First-principles data

1. Ba1 O2 S1 Ti1 (space group P4/mmm, #123): r2SCAN meta-GGA volume 16 Å³/atom
2. L12 FePt₃ (space group Pm-3m, #221): SevenNet-0 (machine-learned potential) (remark: not the ground state) volume 15 Å³/atom; vs observed: volume 14.42 Å³/atom (diffraction)
3. hcp palladium, hexagonal close-packed starting structure: DFT (PBE) volume 15 Å³/atom; vs observed: Pd (Fm-3m): volume 14.75 Å³/atom (diffraction)
4. Al2 N5 Sc3 (space group C2/m, #12): DFT (PBEsol) volume 10 Å³/atom
5. Co4 Pb13 Pr7 (space group P4/m, #83): DFT (PBE) volume 27 Å³/atom
6. boron monoarsenide (space group P3m1, #156): r2SCAN+rVV10 volume 19 Å³/atom; vs observed: BAs (F-43m): volume 13.63 Å³/atom (diffraction)
7. TiTaSi (space group Ima2): MACE-MPA-0 (machine-learned potential) volume 16 Å³/atom
8. Ag1 Au1 Cu1 Sn1 (space group F-43m, #216): DFT-LDA volume 17 Å³/atom
9. ZrTiCo2Si4 (space group Pm), +3% biaxial strain in the (100) plane: r2SCAN meta-GGA volume 14 Å³/atom
10. Ca1 O6 Sr2 W1 (space group Fm-3m, #225), under an applied pressure of 6 GPa: PET-MAD-S 1.6+D3(BJ) (machine-learned potential) volume 13 Å³/atom; vs observed: Ca1 O6 Sr2 W1 (P21/c) at ambient pressure: volume 13.84 Å³/atom (293 K, diffraction)
11. rhombohedral double perovskite Ba₂LaIrO₆, biaxially strained by -2.4% in the (0001) plane: PET-OMat-S (machine-learned potential) volume 16 Å³/atom
12. Pb5 S1 Te4 (space group I4/mmm, #139): DFT (PBEsol) volume 32 Å³/atom
13. lanthanum disilicide (space group P4₃32, #212): DFT (PBE) volume 22 Å³/atom
14. Cd1 Co1 O3 (space group P4/mmm, #123), under an applied pressure of 4 GPa: DFT (PBEsol) volume 10 Å³/atom
15. Ge2 S1 Te1 (space group Cm, #8), biaxially strained by -1% in the (001) plane: DFT (PBEsol) volume 22 Å³/atom
16. ZrGeO4 (space group P-4m2): MACE-MPA-0+D3(BJ) (machine-learned potential) volume 11 Å³/atom; vs observed: ZrGeO4 (I41/a): volume 10.41 Å³/atom (diffraction)
17. Te (space group Pm-3m), +2% biaxial strain in the (001) plane: PET-MAD-S 1.6 (machine-learned potential) volume 33 Å³/atom; vs observed: unstrained Te (P3221): volume 33.77 Å³/atom (diffraction)
18. Al2 B1 Ga3 N6 (space group Cm, #8): DFT (PBEsol) volume 10 Å³/atom
19. Pd2 S2 Se1 Te1 (space group Pc, #7): DFT (PBEsol) (remark: doubtful: it relaxed to a cell whose proportions differ from the given one's by over 8%) volume 21 Å³/atom
20. m-hafnium(IV) oxide, uniaxial [100] strain of -1.5%: DFT (PBE) volume 12 Å³/atom; vs observed: unstrained HfO2 (P21/c): volume 11.53 Å³/atom (diffraction)
21. Cd1 Hg1 S2 (space group P-4m2, #115): Stillinger-Weber (force field) volume 25 Å³/atom
22. wurtzite cadmium monosulfide (space group P6₃mc, #186), initial structure: wurtzite: PET-MAD-S 1.6 (machine-learned potential) volume 25 Å³/atom; vs observed: volume 25.12 Å³/atom (diffraction)
23. zincblende SiGe, uniaxial [111] strain of +2%: PET-OMAD-S (machine-learned potential) volume 21 Å³/atom
24. HgRuP2 (space group R3m): SevenNet-0 (machine-learned potential) volume 21 Å³/atom